DFT results

- WSSe (P3m1): optB86b-vdW computed Eg^dir 1.207 eV [observed: WSSe (alloy, P63/mmc): optical gap = 1.77 eV (1 layer, micro-photoluminescence peak)]